DFT results

- gallium telluride, atomically thin sheet, +1% biaxial strain in its plane: PBEsol calculated VBM–CBM gap 1.46 eV
- In₂ZnLa₂Li (space group P6̄m2, no. 187): PBE mass density 6.076 g cm⁻³, mean nearest-neighbour distance 3.040 Å, a 4.946 Å, unit-cell edge length c 7.480 Å, average La-site bond length (14 nearest neighbors) 3.460 Å
- MoWC (space group P3m1, no. 156), -1.5% uniaxial strain along [1-100]: PET-OMat-S (machine-learned potential) volume per atom 12.5 Å^3/atom
- breithauptite (nickel antimonide) (space group P6₃/mmc, no. 194): SevenNet-0 (machine-learned potential) volume per atom 17.5 Å^3/atom; vs measured: volume = 17.22 Å³/atom (diffraction)